Calculated properties

In experiments on unstrained SrTiO3 (Pm-3m), the volume is 11.91 Å³/atom (diffraction). At the r²SCAN level, cubic strontium titanate (Pm-3m, No. 221) (-3% [111] uniaxial strain) shows a volume per atom of 12 Å^3/atom.

At the GGA-PBEsol level, PtNiTe2 (P-3m1) shows a computed band gap E_g of 0.0 eV.

According to GGA-PBEsol, NiAs-type niobium monosulfide ((0001) in-plane biaxial strain of +3%) has a mean density of states in a window of roughly ±0.2 eV centred on E_F of 0.667 states/eV per atom, a Fermi velocity averaged over the Fermi surface of 5.128 10⁵ m/s, a strain-induced change in total energy of 23.35 meV per atom and an average in-plane stress (σ_xx + σ_yy)/2 (tensile > 0) of 8.243 GPa.

According to PET-OMat-S+D3(BJ) (machine-learned potential), ordered AlAs0.25Sb0.75 (R3m, No. 160) ((0001) in-plane biaxial strain of +2%) has a lowest optical phonon frequency at Γ (imaginary shown as negative) of 39.89 cm^-1.